When orthorhombic ReS8WZr2 (Pmm2) is calculated with rev-vdW-DF2, the density of states within about 0.4 eV of the Fermi level is 0.435 states/eV per atom.
When orthorhombic carbon dioxide (Pbcn) is calculated with r2SCAN+D3(BJ) (remark: doubtful), the volume is 14.3 Å³ per atom. When CO2 (Pa-3) is measured, the volume is 14.82 Å³/atom (150 K, diffraction).
We ran r²SCAN on monoclinic As2Ga2In3Sb3 (C2) and found that its formation energy is -0.30 eV per atom.
When Mn6FeInO2 (Fm-3m) is calculated with r²SCAN, the density of states within about 0.2 eV of the Fermi level is 0.512 states/eV per atom, the spin polarisation near the Fermi level is -41.36 % and the largest spin moment on one atom is 3.731 μB.
We ran HSE on Nb8Re (I4/mmm) (at 4 GPa) and found that its computed band gap is 0.00 eV.
When tetragonal RhSi2Zn (P4/nmm) (+1.5% axial strain in the [010] direction) is calculated with GGA-PBEsol, the volume is 14.4 Å³ per atom.
We ran GGA-PBEsol on monoclinic Au2GeSe3 (Cc) and found that its formation energy is -0.07 eV per atom.
When monoclinic PdSi2 (C2/m) is calculated with PET-MAD-S 1.6 (machine-learned potential), the formation energy is -0.10 eV per atom.
When hexagonal N2TaW (P-6m2) ((0001) plane strained biaxially by -1.2%) is calculated with GGA-PBEsol, the volume is 10.2 Å³ per atom.
We ran MS1 on Mn (Im-3m) (at 10 GPa) and found that its density of states within about 0.2 eV of the Fermi level is 1.450 states/eV per atom, its mean Fermi velocity is 4.483 10⁵ m/s, its largest spin moment on one atom is 0.001 μB and its enthalpy relative to the P63/mmc structure is -24.15 meV/atom. As measured, Mn (α-Mn, I-43m) at ambient pressure has an ordered moment of 1.78 μB (for Mn, second of four inequivalent Mn sites).
We ran LDA on monoclinic PdSe4Sn (C2/m) (initial space group P-1) and found that its energy relative to the C2/m structure is 0.00 meV/atom.
When Ag2PbSnO4 (P-6m2) is calculated with MACE-MPA-0 (machine-learned potential), the volume is 17.5 Å³ per atom.
We ran rev-vdW-DF2 on monoclinic Pt3S4 (C2/m) and found that its density of states within about 0.2 eV of the Fermi level is 0.427 states/eV per atom.
When tetragonal GeO4Si (I-4) (+5.4% [100]/[001] shear strain) is calculated with HSEsol, the computed smallest direct gap is 6.744 eV.
When hexagonal AlGaHf6 (P-6m2) is calculated with SevenNet-0 (machine-learned potential), the bulk modulus is 115 GPa.
When tetragonal AgFRaS (P4/nmm) (ε = +3% along [001], all other strain components zero) is calculated with HSE, the computed band gap is 2.18 eV.
We ran LDA on orthorhombic SnTe10Zr (Amm2) (at 8 GPa) and found that its density of states within about 0.4 eV of the Fermi level is 0.446 states/eV per atom.
We ran MACE-MPA-0 (machine-learned potential) on orthorhombic F5GaNi (Immm) and found that its lowest optical phonon at the zone centre (negative if imaginary) is -37.64 cm⁻¹.
When GeF2 (P4/nmm) is calculated with PET-OMAD-S (machine-learned potential), the volume is 12.3 Å³ per atom. Experimentally, GeF2 (P212121) has a volume of 16.73 Å³/atom (diffraction).
We ran GGA-PBEsol on orthorhombic FeV6W (Amm2) and found that its elastic Debye temperature is 365.1 K.
We ran PBEsol+DMFT on Co4N (Pm-3m) (-2% uniaxial strain along [001]) and found that its largest lasting moment of a d shell in the paramagnet is 1.694 μB and its largest instantaneous moment of a d shell is 1.902 μB.
We ran GGA-PBEsol on tetragonal MnNb7 (I4/mmm) (remark: without LO-TO splitting) and found that its highest zone-center phonon frequency is 247 cm⁻¹.
We ran GGA-PBEsol on rhombohedral MgPbSSe (R3m) (-1.2% axial strain in the [0001] direction) and found that its computed smallest direct gap is 0.969 eV.
When rhombohedral Hg2STe4Zn3 (R3m) is calculated with GGA-PBEsol, the volume is 28.7 Å³ per atom.